With MEAM (force field), we obtain for Ti7V (P-6m2) (+1% biaxial strain in the (0001) plane) a volume per atom of 17.3 Å3/atom.

With GFN1-xTB (tight binding), we obtain for SbB7N8 (Cm) (uniaxially strained by +1.5% along [010]) a volume per atom of 11.1 Å3/atom.

Calculations on FeSi-type RuSi (P213) with PBE yield a volume per atom of 13.3 Å3/atom.

With PBEsol, we obtain for Mg3Zn2O5 (R-3m) a volume per atom of 9.5 Å3/atom.

With PBE+D3(BJ), we obtain for ReMoSSe3 (P3m1) a volume per atom of 18.9 Å3/atom.

Calculations on Ge3Si (P-4m2) with SevenNet-0 (machine-learned potential) yield a volume per atom of 22.7 Å3/atom.

With PBEsol, we obtain for KLaTa2O6 (P4/mmm) a volume per atom of 12.9 Å3/atom.

Calculations on TiZr2TaSi4 (Pmm2) (uniaxially strained by +1.6% along [010]) with PET-OMAD-S (machine-learned potential) yield a volume per atom of 16.3 Å3/atom.

Calculations on BiSbTe3 (R3m) (-1.5% biaxial strain in the (0001) plane) with PBE+D3(BJ) yield a volume per atom of 32.1 Å3/atom.

With PBEsol, we obtain for Si2GeO6 (C2) a volume per atom of 13.0 Å3/atom.

In the lab, unstrained BaCu2S2 (Pnma) shows a volume of 19.51 Å³/atom (diffraction). With PBE+D3, we obtain for BaCu2S2 (I4/mmm) (-2% uniaxial strain along [100]) a volume per atom of 18.9 Å3/atom.

With SevenNet-l3i5 (machine-learned potential), we obtain for SnCSi6 (P-42m) a volume per atom of 19.0 Å3/atom.